Simulation summary

Mn3IrN (P-4m2) by MACE-MPA-0 (machine-learned potential) (remark: doubtful) -> cell volume per atom 11.1 Å³ per atom; vs observed: Mn3IrN (Pm-3m): volume = 11.98 Å³/atom (diffraction)
W5Mo (Cmmm), -2% uniaxial strain along [100] by PET-OMat-S (machine-learned potential) -> cell volume per atom 16.0 Å³ per atom
ceria (cerium dioxide), +1.5% uniaxial strain along [111] by PET-OMat-S (machine-learned potential) -> cell volume per atom 13.6 Å³ per atom; vs observed: unstrained CeO2 (Fm-3m): volume = 13.20 Å³/atom (diffraction)
molybdenum vanadium nitride MoVN2 (#123), at 2.5 GPa by PET-MAD-S 1.6 (machine-learned potential) -> cell volume per atom 9.4 Å³ per atom